First-principles data

Compound & Symmetry & Functional & Remark & Result & experimental value \\
\hline
Rb3AuSi4 & Pmmn & r²SCAN+rVV10 & - & G-modulus 13 GPa; E-modulus 32 GPa & - \\
ScNbCo4Be2 & P4/mmm & r²SCAN & - & magnetic moment per atom 0.00 μB per atom & - \\
Ta2O4TeI & Cm & HSE06 & - & calculated Eg 1.00 eV & - \\
CsNaLa3F11 & No. 1 & GGA-PBE & - & magnetic moment per atom 0.00 μB per atom & - \\
AgAlSiO4 & No. 82 & GGA-PBE & - & calculated Eg 2.15 eV & - \\
Li15Gd2Cu3 & No. 123 & r²SCAN+rVV10 & - & mean atomic volume 19.9 Å³ per atom & - \\
In(OH)F2 & Cc & HSE06 & - & calculated Eg 4.88 eV & - \\
LiLu2NbO6 & No. 14 & HSE06 & - & mean atomic volume 11.7 Å³ per atom & - \\
VCoNi3 & No. 8 & GGA-PBE & - & D_calc 8.49 g/cc; decomposition energy (negative if stable) 71 meV/atom; cohesive energy per atom 5.07 eV atom⁻¹; density of states at the Fermi energy 1.33 per eV per atom & - \\
M'-YTaO4 & No. 13 & HSE06 & - & formation energy from the elements -3.40 eV atom⁻¹ & formation enthalpy = -2067 kJ/mol (M' monoclinic, powder, 298 K, oxide melt solution calorimetry with literature oxide enthalpies) \\
ordered K0.5Li0.5F & No. 15 & HSE06 & - & formation energy from the elements -2.88 eV atom⁻¹ & - \\
KCuCrS3 & No. 63 & r²SCAN & the magnetic order is undecided & magnetic moment per atom 0.35 μB per atom & - \\
Lu2MnPt2 & No. 15 & r²SCAN & - & calculated Eg 0.00 eV & - \\
LiY2CuGe2 & No. 59 & r²SCAN & - & magnetic moment per atom 0.00 μB per atom & - \\
CsNa2AuO2 & No. 58 & r²SCAN & - & mean atomic volume 19.9 Å³ per atom & - \\
K2AgCuF6 & No. 14 & r²SCAN & - & largest atom-resolved magnetic moment 1.03 μB; μ_0M_s 0.00 T; energy change from FM to the most stable non-FM ordering -50 meV per magnetic atom & - \\
K2MoCl6 & No. 139 & r²SCAN & - & D_calc 2.66 g/cc; decomposition energy (negative if stable) -35 meV/atom; cohesive energy per atom 3.37 eV atom⁻¹ & - \\
CaPoF6 & Pmn21 & HSE06 & - & magnetic moment per atom 0.00 μB per atom & - \\
Lu4B2O9 & No. 11 & HSE06 & - & magnetic moment per atom 0.00 μB per atom & - \\
PbMo2O6 & No. 123 & r²SCAN & - & formation energy from the elements -1.94 eV atom⁻¹ & - \\
Cs5FeO3I & No. 38 & GGA-PBE & - & D_calc 3.92 g/cc; decomposition energy (negative if stable) -4 meV/atom; cohesive energy per atom 3.17 eV atom⁻¹ & - \\
HfNiP & No. 109 & r²SCAN & - & mean atomic volume 14.4 Å³ per atom & - \\
CoTeCl & No. 194 & HSE06 & - & calculated minimum direct band gap 2.47 eV & - \\
BeMnSiO4 & No. 7 & GGA-PBE & - & largest atom-resolved magnetic moment 3.99 μB; μ_0M_s 0.00 T; energy change from FM to the most stable non-FM ordering -17.1 meV per magnetic atom & - \\